First-principles data

Q: What does LDA give for Ge2ZrHfO6 [Pmm2]?
A: The calculated smallest direct gap is 1.878 eV.

Task: estimate the SevenNet-l3i5+D3(BJ) (machine-learned potential) result for trigonal Te [P3221] (remark: doubtful: it relaxed to a cell whose proportions differ from the given one's by over 8%).
Answer: volume 31.1 Å³ per atom
In the lab, it shows a volume of 33.94 Å³/atom (diffraction).

Task: estimate the r²SCAN+D4 result for Cu4C2N3F3 [P-62m].
Answer: calculated band gap 0.00 eV

Task: estimate the GGA-PBE result for Nb2O5 [Pbam].
Answer: volume 17.7 Å³ per atom
As measured, Nb2O5 (C2/c) has a volume of 11.91 Å³/atom (diffraction).

Task: estimate the GGA-PBE result for Pb2ZrSnO6 [Pmm2].
Answer: calculated smallest direct gap 2.183 eV

Task: estimate the GGA-PBEsol result for Ni3PtCo3W [P-4m2].
Answer: lattice constant a 3.573 Å, lattice constant c 7.191 Å, density 13.24 g/cm³ and mean distance to the nearest neighbour 2.506 Å

Q: What does SevenNet-0 (machine-learned potential) give for Sn2PbBaO6 [P4/mmm]?
A: The elastic constant C44 is 71.77 GPa.

Q: What does GGA-PBE give for Ga2InN3 [I-4m2] (ε_[001] = -2%, uniaxial)?
A: The electron effective mass is 0.07 electron masses.